Simulation summary

At the PBE level, CoNiSi (No. 156) shows a ρ0λ averaged over transport directions of 11.91 10⁻¹⁶ Ω m², an in-plane ρ0 × λ (⊥ c) of 10.17 10⁻¹⁶ Ω m² and a ρ0λ along c of 18.11 10⁻¹⁶ Ω m².
According to PBE, IrPtAgAl (P4mm) has a ρ0λ averaged over transport directions of 9.105 10⁻¹⁶ Ω m², an in-plane ρ0 × λ (⊥ c) of 7.505 10⁻¹⁶ Ω m², a ρ0λ along c of 15.87 10⁻¹⁶ Ω m², a Poisson's ratio (Hill) of 0.348, a polycrystalline P-wave velocity of 4.098 km/s and a transverse wave speed cT in a polycrystalline solid of 1.976 km/s.
According to PBE, NiCoAl₂ (No. 160) has a ρ0λ averaged over transport directions of 9.059 10⁻¹⁶ Ω m², an in-plane ρ0 × λ (⊥ c) of 8.489 10⁻¹⁶ Ω m² and a ρ0λ along c of 10.47 10⁻¹⁶ Ω m².
At the PBEsol level, NiAgPt₂ (No. 166) (at the lattice parameters of NiAgCu₂) shows a ρ0λ averaged over transport directions of 6.359 10⁻¹⁶ Ω m², an in-plane ρ0 × λ (⊥ c) of 5.174 10⁻¹⁶ Ω m² and a ρ0λ along c of 11.73 10⁻¹⁶ Ω m².
At the PBEsol level, YPb₃ (No. 221) (at the lattice parameters of CaPb₃) shows a ρ0λ averaged over transport directions of 10.27 10⁻¹⁶ Ω m².
At the PBEsol level, NiPd (No. 166) (at the lattice parameters of NiCu) shows a ρ0λ averaged over transport directions of 3.918 10⁻¹⁶ Ω m², an in-plane ρ0 × λ (⊥ c) of 3.808 10⁻¹⁶ Ω m² and a ρ0λ along c of 4.159 10⁻¹⁶ Ω m².
According to PBEsol, TiCoCuNi (No. 99) (at the lattice parameters of TiCoCuAl) has a ρ0λ averaged over transport directions of 9.670 10⁻¹⁶ Ω m², an in-plane ρ0 × λ (⊥ c) of 8.265 10⁻¹⁶ Ω m² and a ρ0λ along c of 14.65 10⁻¹⁶ Ω m².
At the PBEsol level, CoAlCu₂ (No. 99) (at the lattice parameters of CoNiCu₂) shows a ρ0λ averaged over transport directions of 8.031 10⁻¹⁶ Ω m², an in-plane ρ0 × λ (⊥ c) of 7.078 10⁻¹⁶ Ω m² and a ρ0λ along c of 10.99 10⁻¹⁶ Ω m².
At the PBE level, Ti₂Ag (No. 194) shows a ρ0λ averaged over transport directions of 11.64 10⁻¹⁶ Ω m², an in-plane ρ0 × λ (⊥ c) of 20.13 10⁻¹⁶ Ω m² and a ρ0λ along c of 6.315 10⁻¹⁶ Ω m².
At the PBEsol level, IrCuAl (No. 216) (remark: doubtful) shows a ρ0λ averaged over transport directions of 14.85 10⁻¹⁶ Ω m².
According to PBEsol, CoIrAl₂ (No. 123) has a ρ0λ averaged over transport directions of 19.74 10⁻¹⁶ Ω m², an in-plane ρ0 × λ (⊥ c) of 17.45 10⁻¹⁶ Ω m² and a ρ0λ along c of 26.77 10⁻¹⁶ Ω m².
At the PBE level, Cu₂Co₃ (No. 164) (at the lattice parameters of Cu₂Al₃) shows a ρ0λ averaged over transport directions of 10.74 10⁻¹⁶ Ω m², an in-plane ρ0 × λ (⊥ c) of 10.55 10⁻¹⁶ Ω m² and a ρ0λ along c of 11.15 10⁻¹⁶ Ω m².
According to PBEsol, BaPtCd (P-6m2) has a ρ0λ averaged over transport directions of 24.62 10⁻¹⁶ Ω m², an in-plane ρ0 × λ (⊥ c) of 20.87 10⁻¹⁶ Ω m² and a Poisson's ratio (Hill) of 0.418.
In experiments on HfTiCN (alloy, Fm-3m), the Poisson's ratio is 0.21 (sound velocity). At the PBEsol level, HfTiCN (No. 123) shows a ρ0λ averaged over transport directions of 10.20 10⁻¹⁶ Ω m², an in-plane ρ0 × λ (⊥ c) of 10.51 10⁻¹⁶ Ω m², a ρ0λ along c of 9.634 10⁻¹⁶ Ω m², a Poisson's ratio (Hill) of 0.206, a polycrystalline P-wave velocity of 7.487 km/s and a transverse wave speed cT in a polycrystalline solid of 4.557 km/s.
According to PBEsol, FeCoPt (I4mm) has a ρ0λ averaged over transport directions of 7.154 10⁻¹⁶ Ω m², an in-plane ρ0 × λ (⊥ c) of 5.873 10⁻¹⁶ Ω m² and a ρ0λ along c of 12.69 10⁻¹⁶ Ω m².
According to PBEsol, IrCu (No. 123) has a ρ0λ averaged over transport directions of 4.411 10⁻¹⁶ Ω m², an in-plane ρ0 × λ (⊥ c) of 4.023 10⁻¹⁶ Ω m², a ρ0λ along c of 5.464 10⁻¹⁶ Ω m², a Poisson's ratio (Hill) of 0.357, a polycrystalline P-wave velocity of 4.742 km/s and a transverse wave speed cT in a polycrystalline solid of 2.235 km/s.
At the PBE level, PtZn (No. 123) (at the lattice parameters of NiZn) shows a ρ0λ averaged over transport directions of 9.527 10⁻¹⁶ Ω m², an in-plane ρ0 × λ (⊥ c) of 11.81 10⁻¹⁶ Ω m², a ρ0λ along c of 6.870 10⁻¹⁶ Ω m², a Poisson's ratio (Hill) of 0.360, a polycrystalline P-wave velocity of 5.809 km/s and a transverse wave speed cT in a polycrystalline solid of 2.717 km/s.
According to PBE, Ag₂CuSn (No. 225) has a ρ0λ averaged over transport directions of 13.18 10⁻¹⁶ Ω m².
At the PBEsol level, KCo₂Se₂ (No. 139) shows a ρ0λ averaged over transport directions of 16.29 10⁻¹⁶ Ω m², an in-plane ρ0 × λ (⊥ c) of 12.51 10⁻¹⁶ Ω m² and a ρ0λ along c of 41.20 10⁻¹⁶ Ω m².
According to PBEsol, Au₂CuAl (No. 119) has a ρ0λ averaged over transport directions of 12.03 10⁻¹⁶ Ω m², an in-plane ρ0 × λ (⊥ c) of 10.68 10⁻¹⁶ Ω m², a ρ0λ along c of 16.09 10⁻¹⁶ Ω m² and a Poisson's ratio (Hill) of 0.408.
At the PBEsol level, Fe₃Mn (No. 221) (remark: doubtful: the cells may be in different spin or electronic states, so their differences needn't come from the stated change) shows a ρ0λ averaged over transport directions of 3.996 10⁻¹⁶ Ω m².
According to PBEsol, TiTaW₂ (No. 123) has a ρ0λ averaged over transport directions of 4.704 10⁻¹⁶ Ω m², an in-plane ρ0 × λ (⊥ c) of 4.789 10⁻¹⁶ Ω m², a ρ0λ along c of 4.543 10⁻¹⁶ Ω m², a Poisson's ratio (Hill) of 0.369, a polycrystalline P-wave velocity of 4.587 km/s and a transverse wave speed cT in a polycrystalline solid of 2.089 km/s.
At the PBEsol level, IrCo₄ (No. 139) shows a ρ0λ averaged over transport directions of 5.641 10⁻¹⁶ Ω m², an in-plane ρ0 × λ (⊥ c) of 4.990 10⁻¹⁶ Ω m² and a ρ0λ along c of 7.633 10⁻¹⁶ Ω m².
According to PBEsol, FeCo₂Pd (No. 187) has a ρ0λ averaged over transport directions of 8.400 10⁻¹⁶ Ω m², an in-plane ρ0 × λ (⊥ c) of 7.587 10⁻¹⁶ Ω m² and a ρ0λ along c of 10.70 10⁻¹⁶ Ω m².